Computed values

boron nitride (F-43m), -3% uniaxial strain along [111] | DFT (PBEsol) | theoretical lowest direct band-gap energy E_dir: 8.512 eV; vs measured: BN (hexagonal (layered), P63/mmc): smallest direct gap = 6.42 eV (film, 300 K, photocurrent excitation spectroscopy)
PtHgO2 (P2_1/c) | HSE06@PBE | theoretical lowest direct band-gap energy E_dir: 1.840 eV
Zr2TiO6 (P-3m1) | r2SCAN meta-GGA | theoretical lowest direct band-gap energy E_dir: 2.399 eV
AuSbO2 (P4mm) | HSEsol | theoretical lowest direct band-gap energy E_dir: 1.587 eV
WMo3SSe7, sheet, -1% biaxial strain in its plane | HSE06@PBE | theoretical lowest direct band-gap energy E_dir: 2.067 eV
InB5N6 (P-62m) | PBE0 | theoretical lowest direct band-gap energy E_dir: 5.288 eV
scandium niobate (P-4m2) | DFT (PBE) | theoretical lowest direct band-gap energy E_dir: 2.140 eV; vs measured: ScNbO4 (monoclinic wolframite-type, P2/c): band gap = 4.8 eV (powder, UV-vis diffuse reflectance)
ZrPtS4 (P2/m), +1.6% biaxial strain in the (100) plane, other dimensions held | HSE06 hybrid DFT | theoretical lowest direct band-gap energy E_dir: 1.795 eV
Cd2ZnSe3 (I-4m2) | DFT-LDA | theoretical lowest direct band-gap energy E_dir: 0.335 eV; vs measured: Cd2ZnSe3 (alloy, P63mc): band gap = 1.99 eV (295 K, photoluminescence)
MgZn4CdTe6 (C2) | DFT (PBEsol) | theoretical lowest direct band-gap energy E_dir: 1.225 eV
Li2NbTaO6 (R-3) | DFT (PBE) | theoretical lowest direct band-gap energy E_dir: 2.948 eV
GeSiO4 (C2), on the lattice of SnSiO4 | r2SCAN meta-GGA | theoretical lowest direct band-gap energy E_dir: 4.817 eV
rutile germanium dioxide | DFT (PBEsol) | theoretical lowest direct band-gap energy E_dir: 1.147 eV; vs measured: band gap = 4.68 eV (rutile, 10 K, optical absorption)
Ga3AlN4 (P3m1) | HSE06@PBE | theoretical lowest direct band-gap energy E_dir: 3.402 eV; vs measured: Ga3AlN4 (alloy, P63mc): band gap = 3.95 eV (film, 106 nm, 300 K, spectroscopic ellipsometry)
CaSrTi2O6 (Pmm2), -1.5% biaxial strain in the (001) plane | r2SCANh | theoretical lowest direct band-gap energy E_dir: 4.012 eV
LaYAl2O6 (P4/mmm), -1.6% uniaxial strain along [001] | r2SCAN meta-GGA | theoretical lowest direct band-gap energy E_dir: 3.841 eV